| crystal | space group | case | functional | remark | result | lab value |
|---|---|---|---|---|---|---|
| NbZn2 | Fd-3m, cubic | - | GGA-PBEsol | - | lowest optical phonon frequency at Γ (imaginary shown as negative) 102.4 cm⁻¹ | - |
| TaNbN | Cm | +3% biaxial strain in the (001) plane | GGA-PBEsol | - | unit-cell edge length a 5.418 Å; lattice parameter b 9.386 Å; unit-cell edge length c 4.810 Å; density ρ 11.72 g/cc; ⟨d_NN⟩ 2.163 Å; minimum distance from Nb to its nearest neighbors 2.170 Å | - |
| Fe2CoNiB2 | Pma2, orthorhombic | +1.5% biaxial strain in the (001) plane, other dimensions held | GGA-PBEsol | - | ⟨d_NN⟩ 2.126 Å; minimum distance from Ni to its nearest neighbors 2.142 Å; maximum first-shell bond length around nickel 2.702 Å | - |
| SnSbBr | P3m1, trigonal | - | rVV10 | doubtful: it relaxed to a cell whose proportions differ from the given one's by over 8% | heat of formation -0.26 eV atom⁻¹ | - |
| GaTaAs2Br2 | Pm, monoclinic | - | rev-vdW-DF2 | doubtful: it includes the strain energy of another functional's geometry | heat of formation -0.42 eV atom⁻¹ | - |
| MnFe2Pd4Ni5 | P4mm, tetragonal | -3.6% biaxial strain in the (110) plane | GGA-PBEsol | - | magnetic moment 1.17 μB/atom | - |
| Sc2CaHfO6 | R-3, rhombohedral | at 3 GPa | GGA-PBEsol | - | hole conductivity effective mass (directional harmonic mean) 3.243 m_0 | - |
| ZnB2CSi | Pmn21 | - | GGA-PBEsol | - | maximum first-shell bond length around boron 2.104 Å | - |
| hcp cadmium metal | P6_3/mmc, hexagonal | -1% biaxial strain in the (0001) plane | AM05 | - | mean atomic volume 20.4 Å³/atom | unstrained Cd (P63/mmc): volume 21.59 Å³/atom (diffraction) |
| TaPtSe4 | C2/m | - | rev-vdW-DF2 | - | N(E) within ~0.2 eV of E_F 0.547 states/eV per atom | - |
| TiNbCuAl5 | P4/mmm, tetragonal | -2% biaxial strain in the (001) plane | r²SCAN | - | mean atomic volume 15.0 Å³/atom | - |
| Ta2NbN3 | P-62m | - | GGA-PBEsol | - | unit-cell edge length a 5.183 Å; unit-cell edge length c 2.890 Å; density ρ 12.27 g/cc; ⟨d_NN⟩ 2.082 Å; minimum distance from Ta to its nearest neighbors 2.150 Å; maximum first-shell bond length around tantalum 2.150 Å | - |